Computed values

With DFT (LDA), we obtain for C1 Ge1 W2 (P6$_{3}$/mmc, hexagonal) a calculated electronic band gap of 0.00 eV.

Calculations on In1 Li1 P1 (P$\bar{3}$m1, trigonal) with DFT (r2SCAN) yield a reciprocal of the direction-averaged inverse hole effective mass of 0.224 m_e.

Calculations on Au1 Sn1 Sr1 (P6$_{3}$/mmc, hexagonal) with hybrid DFT (HSE06) (remark: doubtful: it includes the strain energy of another functional's geometry) yield a formation energy from the elements of -0.67 eV atom⁻¹.

With LAK, we obtain for Ag1 Cu1 Sc1 Si1 (F$\bar{4}$3m, cubic) (keeping the ScAgCuAl lattice) a calculated electronic band gap of 0.00 eV.

Calculations on Au3 Mg1 Zr2 (P4/mmm, tetragonal) (keeping the MgTi$_{2}$Au$_{3}$ lattice) with DFT (r2SCAN) yield an average distance from each atom to its closest neighbor of 2.811 angstrom and a ⟨d⟩ from the Zr site to its 12 NNs of 2.950 angstrom.

With mBEEF, we obtain for H2 La2 S1 Se1 (P$\bar{3}$m1, trigonal) a V/N of 19.0 Å³ per atom.

Calculations on ordered In$_{0.25}$Al$_{0.25}$Ga$_{0.5}$As (Amm2, orthorhombic) with hybrid DFT (HSE06) yield a V/N of 24.3 Å³ per atom.

With HISS, we obtain for Fe3 Mo1 Si2 (P4/mmm, tetragonal) (+1.6% strain along [001], no Poisson relaxation) a density of states N(E) averaged over approximately E$_{F}$ ± 0.2 eV of 0.255 states/eV per atom.

With DFT (r2SCAN), we obtain for Au5 Pt1 (Cmmm, orthorhombic) ((100)-plane biaxial strain: -1.2%) an a-axis length of 4.251 angstrom, a cell parameter along the b axis of 11.93 angstrom, a lattice parameter c of 4.025 angstrom, a calculated density of 19.20 g/cc, an average distance from each atom to its closest neighbor of 2.818 angstrom and a shortest Au–X distance (X in the first shell) of 2.812 angstrom.

Calculations on CsMgAuSe2 (P2/c) with DD-RSH-CAM yield a calculated electronic band gap of 4.00 eV.

Calculations on ordered ReSTe$_{0.75}$Se$_{0.25}$ (R3m, rhombohedral) with DFT (r2SCAN) yield a V/N of 21.0 Å³ per atom.

Calculations on Al1 As2 Ga1 In1 P1 (Cm, monoclinic) with DFT (r2SCAN) yield a static ε$_{r}$ of 12.2.

With DFT (r2SCAN), we obtain for Cd1 S4 Te2 Zn5 (Cm, monoclinic) (remark: without LO-TO splitting) a highest phonon wavenumber at q = 0 (without LO–TO splitting) of 314 1/cm.

With hybrid DFT (HSE06), we obtain for MgHf2Au3 (P4/mmm) (at 10 GPa) a V/N of 17.6 Å³ per atom.

With DFT (r2SCAN), we obtain for Bi3 Ga3 In1 P1 (Pmm2, orthorhombic) (keeping the InGa$_{3}$PSb$_{3}$ lattice) (remark: without LO-TO splitting) a highest phonon wavenumber at q = 0 (without LO–TO splitting) of 306 1/cm.

Calculations on As2S3 (Pnma) with PET-OMat-S+D3(BJ) (machine-learned potential) yield a V/N of 21.0 Å³ per atom. Experiment gives As2S3 (P21/c) a volume of 23.38 Å³/atom (diffraction).

Calculations on Hf1 O8 Sn3 (Pmmm, orthorhombic) with LMBJ yield a calculated lowest direct band-gap energy E$_{dir}$ of 3.673 eV.

With DFT (PBEsol), we obtain for ordered Sr$_{2}$PBr$_{0.5}$I$_{0.5}$ (R$\bar{3}$m, rhombohedral) a reciprocal of the direction-averaged inverse hole effective mass of 0.682 m_e, a G$_{H}$ of 19.94 GPa, a Young's modulus (Voigt–Reuss–Hill average) of 49.63 GPa, an elastic tensor component C$_{11}$ of 65.67 GPa and an elastic tensor component C$_{12}$ of 18.96 GPa.

Calculations on Co1 Fe2 (I4/mmm, tetragonal) (under 8 GPa pressure) with DFT (LDA) yield a total magnetic moment per atom of 2.27 μ_B/atom.

Calculations on Ac1 N4 V1 Zn2 (I$\bar{4}$2m, tetragonal) (uniaxial strain ∥ [001]: +1%) with DFT (r2SCAN) yield an average transverse strain of -0.294 %.

Calculations on C4 Cr3 Nb1 (Pm$\bar{3}$m, cubic) with HISS yield a density of states N(E) averaged over approximately E$_{F}$ ± 0.4 eV of 0.155 states/eV per atom, a spin polarization ratio near the Fermi energy of 73.46 %, a G$_{H}$ of 179.9 GPa, a Young's modulus (Voigt–Reuss–Hill average) of 441.4 GPa, a highest Gamma-point phonon wavenumber of the calculated cell of 653.1 1/cm and a highest spin moment of any atom of 2.614 Bohr magnetons.

Calculations on In2 Pd1 Y3 (P$\bar{3}$m1, trigonal) with WC yield a density of states N(E) averaged over approximately E$_{F}$ ± 0.2 eV of 0.800 states/eV per atom.

With r2SCAN+D3(BJ)-ATM, we obtain for Au1 Cs1 Te2 Zn1 (Cmme, orthorhombic) a highest Gamma-point phonon wavenumber of the calculated cell of 192.3 1/cm.

With optB88-vdW, we obtain for Ir2 Pt1 Zr1 (Cmmm, orthorhombic) a calculated electronic band gap of 0.00 eV.

Calculations on Cl2 Kr1 (P4$_{2}$/mnm, tetragonal) with r2SCAN+rVV10 (remark: doubtful) yield an average Cl-site bond length (first coordination sphere) of 1.999 angstrom.

Calculations on Li4Ba2Ca2Sb3As (Cm) with DFT (LDA) (remark: doubtful: it includes the strain energy of another functional's geometry) yield a formation energy referenced to the P$\bar{3}$m1 phases of Li$_{2}$BaCaAs$_{2}$ and Li$_{2}$BaCaSb$_{2}$ of 9.935 meV atom⁻¹.

With DFT (PBEsol), we obtain for CaRuO4 (I41/a) (-1% biaxial strain in the (001) plane) a total magnetic moment per atom of 0.00 μ_B/atom.

Calculations on C4 Ca3 Co1 (C2/m, monoclinic) with DFT (r2SCAN) yield a lowest zone-centre optic mode frequency (negative when imaginary) of 83.20 1/cm.

Calculations on TiIrCu4 (F-43m) with DFT (r2SCAN) yield a V/N of 12.4 Å³ per atom.

Calculations on Ba1 Gd2 O3 (P$\bar{3}$m1, trigonal) with DFT (PBEsol) (remark: not the ground state) yield a lowest zone-centre optic mode frequency (negative when imaginary) of 86.53 1/cm.

With DFT (LDA), we obtain for Cd1 Cu3 Rh2 (Cmmm, orthorhombic) a density of states N(E) averaged over approximately E$_{F}$ ± 0.2 eV of 0.973 states/eV per atom.

Calculations on LaPtSn2Si (I4mm) with HISS yield a lowest zone-centre optic mode frequency (negative when imaginary) of 72.56 1/cm.